Computed values

compound; space group; case; method; remark; result; observed
SrAcFeO4; I4mm; Zn substituting for Fe, 1 in 5; GGA-PBEsol; -; substitutional energy -0.18 eV; -
Ru7Co5; P3m1; -; r2SCAN meta-GGA; not the ground state; "average DOS within approximately ±0.4 eV of the Fermi level 0.978 states/eV per atom; near-EF spin polarization -16.35 %; maximum site-projected spin moment 1.931 Bohr magnetons"; -
SrY3In2; Pmc21; (110) surface, 4.7 Å film; GGA-PBEsol; -; WF 3.25 eV; -
ordered Mg₀.₂Zn₀.₈Se; I4̄, No. 82; V_Se⁰ (next to 4 Zn), 30-atom cell, from the pure elements; GGA-PBEsol; -; defect formation enthalpy ΔHf 3.61 eV; -
AlLuY₂O₆; R3̄, No. 148; V_O⁰, 30-atom cell, from the pure elements; r2SCAN meta-GGA; -; defect formation enthalpy ΔHf 7.00 eV; -
Ga₆InAlTe₆Se₂; Cm, No. 8; -; rev-vdW-DF2; doubtful: the gap is so narrow that the bands may be inverted; electron effective mass 0.31 m_0; -
AlPtW; I4̄m2, No. 119; V_Al⁰ (next to 4 Al, 4 Pt and 4 W), 24-atom cell, from the pure elements; r2SCAN meta-GGA; -; defect formation enthalpy ΔHf 2.63 eV; -
Ti₂ZrScP₂; I4mm, No. 107; V_P⁰ (next to 4 Sc, 4 Ti and 1 Zr), 30-atom cell; DFT-LDA; -; average DOS within approximately ±0.4 eV of the Fermi level 0.791 states/eV per atom; -
ScTe; P63/mmc; -; optB88-vdW; -; average DOS within approximately ±0.4 eV of the Fermi level 0.723 states/eV per atom; -
GaAgSc₂; Fm3̄m, No. 225; Ag_Sc⁰, 32-atom cell, from the pure elements; TM; doubtful: it includes the strain energy of another functional's geometry; defect formation enthalpy ΔHf 1.01 eV; -
Ga₂CuTe₄; P4̄2m, No. 111; I_Te, 1 in 16; r2SCAN meta-GGA; -; average DOS within approximately ±0.4 eV of the Fermi level 0.424 states/eV per atom; -
CrIn₂TeO₈; Cmmm, No. 65; -; r2SCAN meta-GGA; -; maximum site-projected spin moment 1.829 Bohr magnetons; -
Fe₅HfB₂; Immm, No. 71; V_Fe⁰ (10-fold site), 24-atom cell; r2SCAN meta-GGA; -; "average DOS within approximately ±0.4 eV of the Fermi level 0.444 states/eV per atom; near-EF spin polarization -18.49 %; net μ_spin per cell 30.59 Bohr magnetons; maximum site-projected spin moment 2.533 Bohr magnetons"; -
IrPt3; Pm-3m; neutral Ir vacancy, 32-atom cell, Ir-rich; GGA-PBEsol; -; defect formation enthalpy ΔHf 0.78 eV; -
TaTe₂H; R3m, No. 160; Br_Te (site 2 of 2), 1 in 32; GGA-PBEsol; doubtful: it includes the strain energy of another functional's geometry; substitutional energy 0.36 eV; -
GaAuCa₂; Fm3̄m, No. 225; Heᵢ⁰, 32-atom cell; r2SCAN meta-GGA; -; displacement d_max of the most displaced host atom 0.493 Å; -
MgYbGe; Pnma, No. 62; Ge_Mg⁰, 24-atom cell, from the pure elements; r2SCAN meta-GGA; -; defect formation enthalpy ΔHf 0.79 eV; -
Zn₈S₆TeSe; Pm, No. 6; -; N12; -; electron effective mass 0.18 m_0; -
SnZrMg; -; slab model of the (001) surface, about 8 Å thick (on the ordered crystal's own axes); HISS; -; average DOS within approximately ±0.2 eV of the Fermi level 0.434 states/eV per atom; -
OsK₂CsO₄; I4̄m2, No. 119; -; GGA-PBEsol; -; "C13 21.16 GPa; C33 37.45 GPa; C44 13.87 GPa; maximum site-projected spin moment 0.423 Bohr magnetons; ν_VRH 0.299; vL (polycrystal) 3.402 km/s"; -
RhNb; Pmma, No. 51; -; GGA-PBEsol; -; mean atomic volume 15.4 Å3/atom; volume 15.25 Å³/atom (diffraction)
FeTi₂; I4/mmm, No. 139; (001)-oriented surface, 9.4 Å film; r2SCAN+rVV10; doubtful; WF 3.83 eV; -
Al₄Cu₁₅Ag; P4/mmm, No. 123; -; optB86b-vdW; -; average DOS within approximately ±0.4 eV of the Fermi level 0.308 states/eV per atom; -
tistarite (Ti₂O₃); -; vanadium at the Ti position, 1 in 16; r2SCAN+D3(BJ)-ATM; -; "average DOS within approximately ±0.4 eV of the Fermi level 0.399 states/eV per atom; near-EF spin polarization 2.01 %; net μ_spin per cell 1.843 Bohr magnetons; maximum site-projected spin moment 1.893 Bohr magnetons"; -